DFT results

At the WC level, InGaAlN3 (Cm) shows a calculated band gap of 1.37 eV.

At the SCAN level, La2Ag2Ti3O10 (I4/mmm) shows a calculated band gap of 1.75 eV.

At the LDA level, barium manganese antimonide (BaMn₂Sb₂) (I4/mmm) (same cell size and shape as BaMn₂As₂) shows a calculated band gap of 0.00 eV. Experiment gives unstrained BaMn2Sb2 (tetragonal ThCr2Si2-type, I4/mmm) a band gap of 0.41 eV (four-probe electrical resistivity).

According to GW (G0W0 from PBEsol), 2H-copper gallium oxide (P6₃/mmc) has a calculated band gap of 2.15 eV. As measured, CuGaO2 (Pna21) has a band gap of 1.47 eV (powder, diffuse reflectance absorption edge).

At the HSE06@PBE level, wurtzite zinc telluride shows a calculated band gap of 2.22 eV. Experimentally, ZnTe (P63mc) has a band gap of 2.3 eV (nanostructure, micro-photoluminescence of single nanowires at room temperature).

According to LDA, MgTa2O6 (P42/mnm) has a calculated band gap of 2.73 eV. As measured, it has an optical gap of 4.28 eV (at an unstated temperature, from the absorption edge in transmission, on a single crystal).

According to GW (G0W0 from PBE), gallium nitride (-0.75% (0001) biaxial strain) has a calculated band gap of 3.17 eV. In the lab, unstrained GaN (2H, P63mc) shows a band gap of 3.4 eV.

According to SCAN, Sc₂Se₂Te (R3m) (-1.5% (0001) biaxial strain) has a calculated band gap of 0.18 eV.

At the PBE level, Mg3P2 (P-3m1) (+1% biaxial strain in the (0001) plane) (remark: doubtful: the cell isn't fully relaxed) shows a calculated band gap of 1.25 eV. Measurements on unstrained Mg3P2 (Ia-3) find a band gap of 1.6 eV (approximate value).

At the GW (G0W0 from PBEsol) level, ordered GaP₀.₅As₀.₅ (Pmn2₁) shows a calculated band gap of 1.78 eV. In experiments on GaP0.5As0.5 (alloy, F-43m), the band gap is 2.0 eV (300 K).

At the optB88-vdW level, Li7VAs4 (C2/c) shows a calculated band gap of 0.96 eV.

According to PBEsol+U, titanium yttrium aluminum oxide (TiYAl₂O₆) (I4̄2m) has a calculated band gap of 1.82 eV.

At the HSEsol level, MnSe (R-3m) (+2% biaxial strain in the (11-20) plane, other dimensions held) shows a calculated band gap of 2.08 eV. Measurements on unstrained MnSe (NaCl type, Fm-3m) find a band gap of 2.5 eV.

According to HSE06, cesium sodium aluminum fluoride (Cs₂NaAlF₆) (Fm3̄m) has a calculated band gap of 9.75 eV.

According to HSE06@PBE, AsB₃O₆ (C2) has a calculated band gap of 6.20 eV.

At the RPBE level, WMoSeTe3 (P-3m1) shows a calculated band gap of 0.36 eV.

According to GW (G0W0 from PBE), rutile tin dioxide (P4₂/mnm) (P = 12 GPa) has a calculated band gap of 3.19 eV. When SnO2 (rutile, P42/mnm) at ambient pressure is measured, the band gap is 3.5 eV.

At the GLLB-SC level, orthorhombic barium iodide shows a calculated band gap of 6.09 eV.

At the PBE0@PBE level, ordered Hg₀.₁₂₅Zn₀.₈₇₅Te (Pm) (-1.5% (010) biaxial strain) shows a calculated band gap of 2.44 eV.

At the HSE06@PBE level, ordered Ga₀.₇₅Al₀.₂₅As₀.₇₅P₀.₂₅ (Amm2) shows a calculated band gap of 1.72 eV.

At the LDA level, V2AlGaO6 (R3) shows a calculated band gap of 0.00 eV.

According to PBE0@PBE, WMoTe4 (P-6m2) has a calculated band gap of 1.77 eV.

According to GW (G0W0 from PBE), C40 chromium disilicide ([0001] axis strained uniaxially by +2.4%) has a calculated band gap of 0.56 eV. Experiment gives unstrained CrSi2 (C40, P6222) a band gap of 0.35 eV (single crystal).

According to PBE, NbTaCSi (P4/mmm) has a calculated band gap of 0.00 eV.

According to LDA, TiSn₃S₇Se (P3m1) (-2.4% uniaxial deformation along [11̄00], cell otherwise fixed) has a calculated band gap of 0.00 eV.

According to PBEsol, the Mn-Co-Pt compound MnCoPt (I4mm) (same cell size and shape as MnCoNi) has a calculated band gap of 0.00 eV.

According to PBE0, InAlO3 (R32) has a calculated band gap of 4.68 eV.

According to PBEsol, ordered Ge₁.₅Si₁.₅N₄ (P6̄) ([11̄00] axis strained uniaxially by +1.5%) has a calculated band gap of 2.98 eV.

According to PBE, cubic lead titanate has a calculated band gap of 1.64 eV.

According to PBE, ordered Mg₀.₅Zn₀.₅O (P3m1) (under biaxial strain of +1.6% in the (0001) plane, other dimensions fixed) has a calculated band gap of 1.52 eV. As measured, Mg0.5Zn0.5O (alloy) has a band gap of 4.5 eV (film, metastable solid solution).

According to PBEsol0, gallium antimonide has a calculated band gap of 0.83 eV. In experiments on it, the band gap is 0.7 eV (sphalerite).

According to HSE06@PBE, ordered W₀.₇₅Mo₀.₂₅Se₂ (Pmm2) ([010] axis strained uniaxially by -1.5%) has a calculated band gap of 1.15 eV.